Benchmark for hcp Tb (P63/mmc)

C13
- lab: 22.4 GPa (295 K, measured values compiled by Hearmon)
- calculated, AM05: 23.1 GPa
- calculated, vdW-DF2: 25.6 GPa
- calculated, LAK: 18.7 GPa
- calculated, r²SCAN+rVV10: 16.5 GPa
- calculated, RPBE: 21.4 GPa
- calculated, LDA: 32.3 GPa
- calculated, optB88-vdW: 26 GPa
- calculated, PBE+D3: 23.5 GPa
- calculated, rVV10: 25.6 GPa
- calculated, BEEF-vdW: 25.2 GPa
- calculated, PBEsol: 25 GPa
- calculated, vdW-DF3-opt2: 25.6 GPa
- calculated, r²SCAN: 20.1 GPa
- calculated, PBE: 23.8 GPa

C11
- lab: 69.24 GPa (α, close-packed hexagonal, single crystal, 300 K)
- lab: 69.2 GPa (single crystal)
- lab: 67.88 GPa (single crystal, 295 K, ultrasonic pulse superposition)
- lab: 68.55 GPa (295 K, measured values compiled by Hearmon)
- calculated, revPBE+D3: 72.5 GPa
- calculated, vdW-DF3-opt2: 74.2 GPa
- calculated, optB88-vdW: 72.8 GPa
- calculated, optB86b-vdW: 73.6 GPa
- calculated, PBEsol: 73.9 GPa
- calculated, AM05: 72.8 GPa
- calculated, BEEF-vdW: 69.9 GPa
- calculated, LDA: 76.6 GPa
- calculated, revPBE: 65 GPa
- calculated, vdW-DF2: 67.2 GPa
- calculated, r²SCAN: 79.9 GPa
- calculated, rVV10: 72 GPa
- calculated, PBE: 66.8 GPa
- calculated, PBE+D3: 72.9 GPa